r²SCAN gives SrAu3Ga2 (space group Pnma) (no spin) a computed E_g of 0.0 eV.

derived from r2SCAN and from the RPA on the volume (on r2SCAN's orbitals) predicts that CuPt-type PdAg has a contraction due to the RPA correction of 0.5 %.

the RPA on the volume (on r2SCAN's orbitals) predicts that Fe7Ni5 (space group P4/mmm) has a RPA atomic volume of 11.66 Å³/atom.

r2SCAN+DMFT at 600 K with a fixed double counting, paramagnetic gives beta-cobalt aluminide (double counting: fixed, bands: r2scan, kelvin: 600) a DMFT gap in the paramagnetic phase of 0.0 eV, a correlation-induced mass enhancement calculated with DMFT of 1.37, a DMFT-calculated electronic heat capacity coefficient per f.u. of 1.8 mJ/(mol K²), a long-time μ_loc (DMFT) of 0.13 μ_B and a DMFT instantaneous local magnetic moment of 1.282 μ_B. As measured, CoAl (Pm-3m) has a band gap of 0 eV (metallic, no gap).

r2SCAN+U gives NbV3O8 (space group Cm) a K_0 of 166 GPa.

r²SCAN predicts that Rb3AuPb4 (space group Pmmn) has a V/N of 42 Å³/atom.

r²SCAN predicts that the (0001) surface of Na2Se (space group P63/mmc) has an ionisation energy of 3.6 eV.

r²SCAN gives Cu2B2Se3S (11-1) (space group C2) a surface energy per unit area of 0.3 J/m2.

r²SCAN gives YCu4In (space group F-43m) a net magnetic moment μ of 0.0 μB/atom.

QSGW with the vertex predicts that wurtzite magnesium selenide (space group P63mc) has a smallest direct gap in vertex-corrected quasiparticle self-consistent GW of 4.69 eV and a quasiparticle band gap from QSGW including vertex corrections of 4.69 eV. Experiment gives MgSe (zinc blende, F-43m) a band gap of 4.05 eV (300 K).

r²SCAN predicts that Hf2TiN3 (space group I4/mmm) has a shear modulus G of 170 GPa and a modulus of elasticity in tension of 422 GPa.

r2SCAN+rVV10 predicts that NaGaTe2 (space group I-42d) has a net magnetic moment μ of 0.0 μB/atom.

OFR2 gives Ta4AlC3 (space group P63/mmc) a V/N of 13 Å³/atom. When it is measured, the volume is 12.64 Å³/atom (293 K, diffraction).

r²SCAN gives Fe13Si3 (space group Pm-3m) a K_0 of 178 GPa.

AFQMC on the volume (with the RPA's size correction) predicts that Sr2ZnTeO6 (space group C2/m) has an AFQMC bulk modulus of 146.5 GPa, an AFQMC atomic volume of 12.50 Å³/atom and an AFQMC volume correction of -0.6 %.

r²SCAN gives Gd2Sn2O7 (space group Fd-3m) a K_0 of 185 GPa. As measured, it has a bulk modulus of 192.8 GPa (powder, ultrasonic resonance).

HSE gives YSb3Se6 (space group P21/m) a computed E_g of 1.2 eV.

HSE predicts that Ag2Ga2Se3S (space group C2) has a computed E_g of 1.6 eV.

linear response in r2SCAN gives W2B (space group I4/m) an e-ph coupling parameter λ from the r²SCAN meta-GGA of 0.69.

r2SCAN+rVV10 predicts that tantalum trisulfide (100) (space group C2/m) has a surface energy per unit area of 0.2 J/m2.

the RPA on formation and cohesion (on r2SCAN's orbitals) gives Hf3Se4 (space group Cmmm) a cohesive energy E_coh from ACFDT-RPA of 5.30 eV atom⁻¹ and an ACFDT-RPA formation energy of -1.23 eV atom⁻¹.

G₀W₀@r2SCAN gives potassium tetrachloroplumbate(II) (space group Pbam) a smallest direct energy gap from single-shot GW with r²SCAN orbitals and eigenvalues of 6.26 eV and a smallest vertical gap minus band gap by single-shot GW on r2SCAN orbitals of 0.44 eV.

AFQMC on cohesion (against r2SCAN) predicts that lead(IV) oxide (space group I-42d) has a cohesive energy correction ΔE_coh from AFQMC of 0.20 eV atom⁻¹.

r²SCAN gives LaPt3Si (001) (space group P4mm) a surface energy per unit area of 1.4 J/m2.

r²SCAN predicts that ZrNiGa (space group P-62c) (temperature: 300) has a Γ_4ph/Γ_total of heat-carrying phonons at 300 K (r2SCAN, BTE) of 4.0 % and a mean free path above which phonons carry half of the heat at 300 K (Boltzmann transport, r²SCAN) of 19.5 nm.

HSE predicts that ferrous oxide (space group C2/c) has a V/N of 10 Å³/atom. When FeO (R-3m) is measured, the volume is 10.07 Å³/atom (8 K, diffraction).

HSE gives lanthanum chromate(V) (space group P21/c) a net magnetic moment μ of 0.2 μB/atom.

r²SCAN predicts that MnCo (space group Pm-3m) has an energy released on N2 uptake of 2.01 eV per molecule and a first-step N2 uptake by mass of 4.1 %.

r2SCAN+U predicts that Ba2Ti11O24 (space group P1) has a net magnetic moment μ of 0.0 μB/atom.

r2SCAN+rVV10 gives CaGeTe2 (space group R-3m) a density of 5.19 g/cm³, an energy relative to the most stable decomposition products of 101 meV/atom and a crystal binding energy relative to isolated atoms of 3.72 eV atom⁻¹.

r2SCAN+rVV10 gives mazorite (tribarium phosphate) a formation enthalpy of -3.2 eV atom⁻¹. In experiments on Ba3(PO4)2 (R-3m), the formation enthalpy is -4174 kJ/mol, or -3.328 eV/atom (298.15 K).

diffusion Monte Carlo on cohesion (with LDA's fixed nodes, against r2SCAN+rVV10) gives Ba3P2Se8 (space group P21/c) a cohesive energy correction ΔE_coh from diffusion quantum Monte Carlo of -0.20 eV atom⁻¹.